When CdS (F-43m) is measured, the volume is 24.81 Å³/atom (diffraction).
Task: estimate the r2SCAN+rVV10 result for zinc-blende CdS (No. 216).
Answer: volume per atom 25.0 Å^3/atom

Q: What does HSE give for ε-VO₅P (No. 9)?
A: The calculated Eg (direct) is 3.33 eV.

Task: estimate the r²SCAN result for VHfO₄ (No. 12).
Answer: shear modulus 53 GPa and Young's modulus 142 GPa

Q: What does r²SCAN give for a (100) slab of ZnBeSi₂P₄ (No. 82)?
A: The surface energy γ is 1.12 J/m^2.

Q: What does r2SCAN+rVV10 give for InS (No. 194)?
A: The shear modulus is 17 GPa and the Young's modulus is 44 GPa.

Q: What does r2SCAN+rVV10 give for ordered ZnTe₀.₅Se₀.₅ (No. 160)?
A: The volume per atom is 25.2 Å^3/atom.

Task: estimate the r²SCAN result for Ta3ZnN (Cmcm).
Answer: mass density 14.61 g/cm3, E_compound − E_competing phases 80 meV per atom, atomisation energy per atom 6.60 eV per atom and N(EF) 0.34 per eV per atom

Task: estimate the HSE result for MnNa₂SiO₄ (No. 7).
Answer: calculated bandgap 3.97 eV

Task: estimate the r²SCAN result for InZn₂AgS₄ (No. 82) (temperature: 300).
Answer: κL along the highest-κ direction at room temperature (r2SCAN, BTE) 4.27 W m-1 K-1, isotopically pure average lattice thermal conductivity at room temperature (r2SCAN, BTE) 4.07 W m-1 K-1, four-phonon contribution to the total scattering rate of heat-carrying phonons at room temperature (BTE, r2SCAN) 26.0 %, Λ50 at room temperature (phonon BTE, r2SCAN) 94.1 nm, κL along a at room temperature (BTE, r2SCAN) 4.27 W m-1 K-1 and lattice thermal conductivity along the b axis at room temperature (BTE, r2SCAN) 4.27 W m-1 K-1

Task: estimate the perturbation theory (r2SCAN) result for chalcopyrite ZnSiP₂.
Answer: electronic relative permittivity εel provided to AMSET 9.5

Q: What does r²SCAN give for Fe5Ni4 (I4/mmm)?
A: The shear modulus is 66 GPa and the Young's modulus is 177 GPa.

Task: estimate the phonons at Γ and the response to a field (r2SCAN) result for Sr₃P₁₄ (No. 14).
Answer: static dielectric constant used in AMSET 13.3 and effective energy of the polar optical phonons 14 meV